Simulation summary

HSEsol predicts that monoclinic YZr₂Pt₂AuSb₄ [Cc] has a calculated band gap of 0.89 eV.
r2SCAN+U predicts that monoclinic cesium copper vanadium oxide Cs₂CuVO₅ [P2₁/m] has a calculated band gap of 0.70 eV.
r2SCAN gives monoclinic Na₂BiSbSe₄ [C2] a calculated band gap of 0.67 eV.
r2SCAN+rVV10 predicts that rhombohedral ZnGe₂Se [R3m] has a calculated band gap of 0.71 eV.
r2SCAN gives rhombohedral MgWSiN₄ [R3] (spin polarization neglected) a calculated band gap of 3.12 eV.
HSE06 predicts that tetragonal gallium tantalum molybdenum oxide GaTaMoO₆ [P4₂nm] has a calculated band gap of 1.55 eV.
HSE06+D3 predicts that orthorhombic CuAsTe₂ [Pnma] has a calculated band gap of 0.87 eV.
r2SCAN gives tetragonal KBaBiHgO₆ [I4̄m2] a calculated band gap of 0.21 eV.
HSE06 predicts that cubic intermetallic ZrRuOsSn [F4̄3m] has a calculated band gap of 0.82 eV.
r2SCAN predicts that Sn4GeSi3 [P-43m] has a calculated band gap of 0.32 eV.
PBEsol gives hexagonal rhodium tin antimonide Rh₃Sn₂Sb [P6̄2m] a calculated band gap of 0.00 eV.
r2SCAN gives orthorhombic HgAlSbTe [Pmm2] a calculated band gap of 0.06 eV.
r2SCAN+rVV10 gives tetragonal sodium telluride NaTe₂ [I4/mmm] a calculated band gap of 0.00 eV.
HSE06 gives triclinic ordered ReSe₀.₅S₁.₅ [P1̄] a calculated band gap of 1.40 eV.
HSE06 predicts that monoclinic ordered CdGeAs₀.₅P₁.₅ [C2] has a calculated band gap of 1.35 eV.
HSE06 predicts that orthorhombic intermetallic BaSrSn [Pnma] has a calculated band gap of 0.46 eV.
HSE06+D3 gives rhombohedral barium cadmium sulfide BaCdS₂ [R3̄m] a calculated band gap of 3.08 eV.
HSE06 predicts that trigonal Ge₂Si₄As [P3̄m1] has a calculated band gap of 0.82 eV.
r2SCAN predicts that trigonal HfTeS [P3̄m1] has a calculated band gap of 0.00 eV.
r2SCANh predicts that tetragonal zinc tin sulfide Zn₂SnS₄ [I4̄] has a calculated band gap of 2.61 eV.
HSE06 predicts that wurtzite gallium phosphide [P6₃mc] has a calculated band gap of 2.12 eV. Measurements on GaP (wurtzite, P63mc) find a band gap of 2.13 eV (nanostructure, 4 K).
HSE06 predicts that monoclinic ZrSe₂S [P2₁/m] has a calculated band gap of 1.28 eV.
r2SCAN gives NaCuO [Cmme] a calculated band gap of 1.38 eV.
HSE06 gives zincblende gallium nitride [F4̄3m] a calculated band gap of 3.00 eV. When it is measured, the band gap is 3.3 eV (zincblende, 0 K, direct).